formula	space group	system	method	volume per atom [A^3/atom]	expt.
Ga2AlN3	P3m1, No. 156	-	LDA	11	-
PbSb2O6-type CaSb2O6	P-31m, No. 162	-	r2SCAN	13	volume 13.27 Å³/atom (294 K, diffraction)
SiGe5P8	Pm	-	PET-MAD-S 1.6 (machine-learned potential)	23	-
2H-CuGaO2	P63/mmc	-	rev-vdW-DF2	11	CuGaO2 (R-3m): volume 11.32 Å³/atom (diffraction)
Ni2Pt3Co	C2/m, No. 12	-1.5% biaxial strain in the (001) plane	EAM (force field)	13	-
Ta2AgLiO6	R32, No. 155	-	PBEsol	11	-
Ag2InGaTe4	Fmm2	-	LDA	30	-
Ag2BaAs2	I4/mmm, No. 139	at 20 GPa	PBEsol	19	-
kappa-Co3AlC	-	-	PET-OMat-S (machine-learned potential)	10	-
Li2P3	C2/m, No. 12	-	PBE	19	-
4H-ZnS	-	+3% biaxial strain in the (0001) plane	CHGNet 0.3.0+D3(BJ) (machine-learned potential)	20	unstrained ZnS (4-layer polytype, P63mc): volume 19.81 Å³/atom (diffraction)
TiBiFe2O6	R3	+2% biaxial strain in the (0001) plane	CHGNet 0.3.0 (machine-learned potential)	12	-
wurtzite InAs	P63mc, No. 186	-	r²SCAN+D4	28	InAs (F-43m): volume 27.79 Å³/atom (diffraction)
AlGa5N6	R3, No. 146	-1% uniaxial strain along [0001]	PET-OMat-S (machine-learned potential)	11	-
FeKSe2	C2/c, No. 15	-1% biaxial strain in the (001) plane	r2SCAN	28	-
RuCoNiAl6	P-3m1	P-3m1 order with 0% unlike pairs	PET-OMat-S (machine-learned potential)	16	-
VTiBa2S6	P-3m1, No. 164	-	PBEsol	21	-
LaB3O6	C2/c, No. 15	+1.2% biaxial strain in the (001) plane	PET-OMAD-S (machine-learned potential)	11	unstrained LaB3O6 (C2/c): volume 10.60 Å³/atom (diffraction)
Gd2SeP	R-3m, No. 166	+1% biaxial strain in the (0001) plane	PET-OMat-S (machine-learned potential)	25	-
Ge3Si5C4	Pm	-	PBE	14	-
WS2	P63/mmc, No. 194	-	GFN1-xTB (tight binding)	17	volume 17.68 Å³/atom (diffraction)
AlNiRuTi	P4mm, No. 99	-	PBEsol	13	-
Ga5ScN6	R3	-	r2SCAN	12	-
InGa3N4	P-43m, No. 215	-	PET-OMAD-S (machine-learned potential)	12	-